Simulation summary

* IrRh3 (P4/mmm): PET-OMat-S (machine-learned potential) V/N 14.2 Å³ per atom
* In4Al2P3Sb3 (P3m1, #156), -0.8% uniaxial strain along [11-20]: r2SCAN V/N 28.4 Å³ per atom
* zinc-blende CdSe (F-43m), -3% uniaxial strain along [110]: N12 V/N 28.2 Å³ per atom; vs experiment: unstrained CdSe (P63mc): volume = 28.05 Å³/atom (diffraction)
* Ti2TaAl3 (Cmmm, #65): LDA V/N 15.5 Å³ per atom
* HfZr3O2 (C2/m): SevenNet-0 (machine-learned potential) (remark: doubtful: it relaxed to a cell whose proportions differ from the given one's by over 8%) V/N 16.2 Å³ per atom
* ZnCdSe2 (Cm, #8), at 1 GPa: PBEsol V/N 24.7 Å³ per atom
* Rb2CaThO4 (P2/m, #10), +3.6% biaxial strain in the (010) plane: PET-OMat-S (machine-learned potential) V/N 20.0 Å³ per atom
* cesium niobate (CsNbO3) (R3m, #160): PBEsol V/N 14.8 Å³ per atom; vs experiment: CsNbO3 (P21/c): volume = 18.67 Å³/atom (diffraction)
* trigonal barium disilicide: SOGGA V/N 24.0 Å³ per atom; vs experiment: volume = 25.20 Å³/atom (diffraction)
* V3Cu (Cmmm, #65): HSEsol V/N 12.4 Å³ per atom
* La2PtTe (R-3m): rev-vdW-DF2 V/N 31.4 Å³ per atom
* Ag2HgSnS2Se2 (Fmm2), +1.2% biaxial strain in the (001) plane: BEEF-vdW V/N 28.3 Å³ per atom
* CrHfAs2 (P-3m1), -2% biaxial strain in the (0001) plane: PET-OMat-S (machine-learned potential) V/N 18.1 Å³ per atom
* rhombohedral aluminum fluoride: r2SCAN V/N 10.7 Å³ per atom; vs experiment: volume = 10.90 Å³/atom (diffraction)
* Ga2S2Te (I41md), -3% uniaxial strain along [100]: WC V/N 24.9 Å³ per atom
* Cs2PbSe2O8 (R-3m, #166): r2SCAN-L V/N 17.9 Å³ per atom
* SrAlO3 (Pm-3m, #221): WC V/N 10.9 Å³ per atom
* Zn2PCl2 (C2/m, #12): r2SCAN V/N 20.8 Å³ per atom
* V3Mn2Co (P4/mmm, #123): PET-OMat-S (machine-learned potential) V/N 11.9 Å³ per atom
* NaCd2AlSe3S (Cm): r2SCAN V/N 26.6 Å³ per atom
* PdIn (Pm-3m), +2.25% uniaxial strain along [111]: SOGGA V/N 17.1 Å³ per atom
* Li2CrOCl5 (Cm): HSE06 V/N 22.8 Å³ per atom
* Rb2VF4 (I4/mmm, #139), -1% biaxial strain in the (001) plane: LC-ωPBE V/N 17.3 Å³ per atom
* Cs3Ag2I (P4/mmm, #123): rev-vdW-DF2 V/N 46.2 Å³ per atom
* TiPd2 (I4/mmm, #139): TPSS V/N 15.2 Å³ per atom
* Pt4GeSi (P4/mmm, #123): r2SCAN+SOC V/N 16.0 Å³ per atom
* InGaPAs (Pmm2, #25), -2.4% uniaxial strain along [001]: PET-OMat-S+D3(BJ) (machine-learned potential) V/N 24.0 Å³ per atom
* Sr4SnS5 (R-3m, #166): PBEsol V/N 26.2 Å³ per atom
* MgCa3O4 (Cmmm, #65): PET-OMat-S (machine-learned potential) V/N 13.1 Å³ per atom
* Ga5PAs4 (I-4m2, #119), -1.6% biaxial strain in the (001) plane: PET-MAD-S 1.6 (machine-learned potential) V/N 21.9 Å³ per atom
* MgZn3Zr4Rh4 (I4mm, #107), -0.8% uniaxial strain along [001]: r2SCAN+rVV10 V/N 16.4 Å³ per atom
* Cs2CdZnF6 (Fm-3m, #225): MS2 V/N 16.5 Å³ per atom